DFT results

## CoFe₂(010) slab (No. 69), 9.9 Å film
r²SCAN results
magnetic moment: 2.43 μB/atom

## beta-quartz silicon dioxide
r²SCAN results
formation energy: -3.05 eV/atom
lab value: SiO2 (phase not stated): formation enthalpy = -911 kJ/mol (298 K, crystalline)

## HgCd₂S₂Te (No. 156)
GGA-PBE results
calculated band gap: 0.00 eV

## orthorhombic platinum monosilicide(001) slab (No. 62), 11.8 Å film
rev-vdW-DF2 results
density of states within about 0.2 eV of the Fermi level: 0.297 states/eV per atom

## Zn₅S₂Se₂Te (No. 44)
MACE-MPA-0 (machine-learned potential) results
remark: without LO-TO splitting
highest zone-center phonon: 293 cm-1

## GeSc₂SeTe₃ (No. 44)
GGA-PBEsol results
lattice constant a: 5.701 Å
lattice constant b: 5.723 Å
lattice constant c: 11.46 Å
density: 5.548 g/cm³
mean distance to the nearest neighbour: 2.792 Å
mean distance from Te to its 4 nearest neighbours: 2.859 Å

## cubic perovskite strontium tin oxide
rigid-ion Morse (force field) results
volume: 13.5 Å³/atom
lab value: SrSnO3 (Pnma): volume = 13.13 Å³/atom (diffraction)

## Ga4Al2Sb3As3 (Cm), (010) surface, 18.8 Å film
GGA-PBE results
calculated smallest direct gap: 0.325 eV